Calculated properties

According to GGA-PBEsol, PtCu2 (Cmcm) has a computed band gap of 0.00 eV.

At the rev-vdW-DF2 level, Hf2GeN (P63/mmc) (+2.4% biaxial strain in the (0001) plane, other dimensions held) shows a density of states within about 0.2 eV of the Fermi level of 0.382 states/eV per atom, an energy relative to the unstrained cell of 18.65 meV/atom and a mean in-plane stress, positive in tension of 7.697 GPa.

At the r²SCAN level, Pt2Pd2CoNi3 (C2/m) shows a net magnetic moment of 0.78 μB per atom.

According to GGA-PBEsol, Ti2GaSb3 (P-4m2) has a bulk modulus of 102 GPa.

According to HSE06+D3(BJ), 1T-Sc2CCl2 (P-3m1) has a lowest optical phonon at the zone centre (negative if imaginary) of 133.2 cm⁻¹.

At the LDA level, NaSbF6 (R-3) shows a volume of 13.4 Å³ per atom. When NaSbF6 (Fm-3m) is measured, the volume is 17.13 Å³/atom (diffraction).

At the PET-OMat-S (machine-learned potential) level, L12 Mn3Ge (Pm-3m) (remark: without LO-TO splitting) shows a highest zone-center phonon frequency of 306 cm⁻¹.

At the r2SCAN+SOC level, Co2NiAl (P4/mmm) (at 6 GPa) shows a density of states within about 0.2 eV of the Fermi level of 0.637 states/eV per atom, a largest spin moment on one atom of 1.624 μB and a largest orbital moment on one atom, in size of 0.066 μB.

At the LDA level, K2NaIrH6 (Fm-3m) shows a static dielectric constant of 8.1.

According to GGA-PBEsol, Rb2SnBrCl3I2 (Fmm2) has a highest zone-centre vibration of the computed cell of 280.9 cm⁻¹.

At the GGA-PBEsol level, In2AlGaTe6 (P1) shows a computed smallest direct gap of 0.739 eV.

At the PET-OMat-S (machine-learned potential) level, HfWTi2C4 (Pmmm) shows a formation energy of -0.70 eV per atom.

According to MACE-MPA-0 (machine-learned potential), HfNbSi2C4 (P3m1) (-2.25% biaxial strain in the (0001) plane) has a lowest optical phonon at the zone centre (negative if imaginary) of 25.53 cm⁻¹.

At the GGA-PBEsol level, CsKZrF6 (P312) (-4.5% biaxial strain in the (10-10) plane) (remark: without LO-TO splitting) shows a highest zone-center phonon frequency of 564 cm⁻¹.

At the PET-OMat-S (machine-learned potential) level, LaCoSn5 (P4/mmm) shows a formation energy of -0.32 eV per atom.

At the GGA-PBEsol level, Ce2N2S (P-3m1) (on the lattice of Ce2N2Se) shows a computed smallest direct gap of 1.019 eV.

At the PET-OMAD-S (machine-learned potential) level, MgPb2S2Se (I4/mmm) shows a formation energy of -0.77 eV per atom.

According to GGA-PBEsol, LaRu2SiAs (I4mm) (at 6 GPa) has a density of states within about 0.2 eV of the Fermi level of 0.438 states/eV per atom.

At the r²SCAN level, VMoC2 (R3m) (on the lattice of TiMoC2) shows a resistivity from phonons at 300 K (in the basal plane) of 38.07 μΩ cm, a resistivity from phonons at 300 K (along c) of 25.00 μΩ cm, an electron-phonon coupling constant λ of 0.580 and an electrons' mean free path at 300 K of 3.591 nm.

According to MACE-MPA-0+D3(BJ) (machine-learned potential), SrMgO2 (P4/nmm) has a formation energy of -2.87 eV per atom.

According to r2SCAN0, ZnSbO2I (P21/m) has a computed band gap of 3.98 eV.

At the GGA-PBEsol level, Zr3InB4 (Pmmm) shows a density of states within about 0.2 eV of the Fermi level of 0.318 states/eV per atom, a shear modulus (Hill average) of 111.5 GPa, a Young's modulus (Hill average) of 272.1 GPa, a Poisson's ratio (Hill average) of 0.221, a longitudinal speed of sound in a polycrystal of 6.674 km/s and a transverse speed of sound in a polycrystal of 3.996 km/s.

According to LDA, cadmium sulfide (CdS) (P3221) (on the lattice of HgS) (remark: doubtful: the gap is so narrow that the bands may be crossed or inverted) has a computed band gap of 0.11 eV. In experiments on unstrained CdS (wurtzite, zincblende), the band gap is 2.42 eV (300 K, direct).

At the PET-OMAD-S (machine-learned potential) level, Ir4Pd2InGa5 (I4/mmm) shows a bulk modulus of 181 GPa.